Within PET-OMat-S (machine-learned potential), WFeIr2 in I4/mmm is found to have a V/N of 14.1 Å³/atom.

Within PBEsol, Pd2AgSn in C2/m is found to have a V/N of 16.3 Å³/atom.

RbInBiH in P3m1 was studied in PBEsol, where its V/N equals 30.2 Å³/atom.

As measured, Cu2ZnSnS4 (I-4) has a volume of 20.02 Å³/atom (293 K, diffraction). stannite Cu2ZnSnS4 was studied in vdW-DF-cx, where its V/N equals 20.1 Å³/atom.

RuCuAl2 in Fm-3m was studied in MACE-MPA-0 (machine-learned potential), where its V/N equals 13.1 Å³/atom.

Within MACE-MPA-0 (machine-learned potential), Pd3AgO6 in Cmmm is found to have a V/N of 12.0 Å³/atom.

SrAs2Se4 in P1 was studied in HSE06, where its V/N equals 30.1 Å³/atom.

Within PBEsol, Ir8Ni in I4/mmm is found to have a V/N of 13.8 Å³/atom.

CoNiPt2Se8 in P1 was studied in r²SCAN+rVV10, where its V/N equals 19.3 Å³/atom.

Within r²SCAN+rVV10, K2NiF6 in Fm-3m is found to have a V/N of 13.9 Å³/atom.

Within PBEsol, Au2Ag4In3Sn in Amm2 is found to have a V/N of 19.5 Å³/atom.

Nb5Mo4Al in P4/mmm was studied in MACE-MPA-0 (machine-learned potential), where its V/N equals 16.9 Å³/atom.

Within PBEsol, Pb2FeNbO6 in Fm-3m is found to have a V/N of 12.6 Å³/atom.

Within PBEsol, Be2HgZnS4 in Cm is found to have a V/N of 17.9 Å³/atom.

Fe4Al3 in I4/mmm was studied in PBEsol, where its V/N equals 12.1 Å³/atom.

Within PBEsol, NaBa3P in P63/mmc is found to have a V/N of 51.2 Å³/atom.